First-principles data

* BaSrMg (F$\bar{4}$3m): DFT (PBEsol) (remark: without LO-TO splitting) highest optical phonon frequency at Γ 151 1/cm
* CaMgZnAl (F$\bar{4}$3m), P = 4.5 GPa: DFT (PBEsol) (remark: without LO-TO splitting) highest optical phonon frequency at Γ 288 1/cm
* Zr$_2$Ti$_2$SnSb (I4mm), using the Zr$_2$Ti$_2$BiSb cell parameters: PET-OMAD-S (machine-learned potential) (remark: without LO-TO splitting) highest optical phonon frequency at Γ 276 1/cm
* In3BN3P (P3m1): PET-OMat-S (machine-learned potential) (remark: without LO-TO splitting) highest optical phonon frequency at Γ 911 1/cm
* Pb2SnSTe2 (P3m1), at 6 GPa: CHGNet 0.3.0 (machine-learned potential) (remark: without LO-TO splitting) highest optical phonon frequency at Γ 139 1/cm
* LuLaC$_2$ (R$\bar{3}$m): SevenNet-l3i5 (machine-learned potential) (remark: without LO-TO splitting) highest optical phonon frequency at Γ 473 1/cm
* TiMo$_7$ (Cmmm): EAM (force field) (remark: without LO-TO splitting) highest optical phonon frequency at Γ 307 1/cm
* BiTeH (P-1): rVV10 (remark: without LO-TO splitting) highest optical phonon frequency at Γ 4214 1/cm
* HgTe (P4$_2$/mnm): Stillinger-Weber (force field) (remark: without LO-TO splitting) highest optical phonon frequency at Γ 202 1/cm [observed: HgTe (zinc blende, F-43m): highest zone-centre phonon 116 cm⁻¹ (film, 1.5 K, resonant Raman scattering)]
* LaNiN (P4$_2$/mmc): MACE-MPA-0 (machine-learned potential) (remark: without LO-TO splitting) highest optical phonon frequency at Γ 644 1/cm
* BaPdAlGa (R3m): r2SCAN meta-GGA (remark: without LO-TO splitting) highest optical phonon frequency at Γ 253 1/cm
* KSnH (Ama2): DFT-LDA (remark: without LO-TO splitting) highest optical phonon frequency at Γ 1474 1/cm
* MgHgBeS$_3$ (Imm2), (001) in-plane biaxial strain of -4.5%: HSEsol+SOC (remark: without LO-TO splitting) highest optical phonon frequency at Γ 590 1/cm
* Y$_2$Sc$_3$In$_2$N$_7$ (R3m), (0001) in-plane biaxial strain of -4.5%: HSE06 hybrid DFT (remark: without LO-TO splitting) highest optical phonon frequency at Γ 702 1/cm
* rock-salt TaC: r2SCAN meta-GGA (remark: without LO-TO splitting) highest optical phonon frequency at Γ 541 1/cm
* Sr$_2$LaBiO$_6$ (R$\bar{3}$): AM05 (remark: without LO-TO splitting) highest optical phonon frequency at Γ 597 1/cm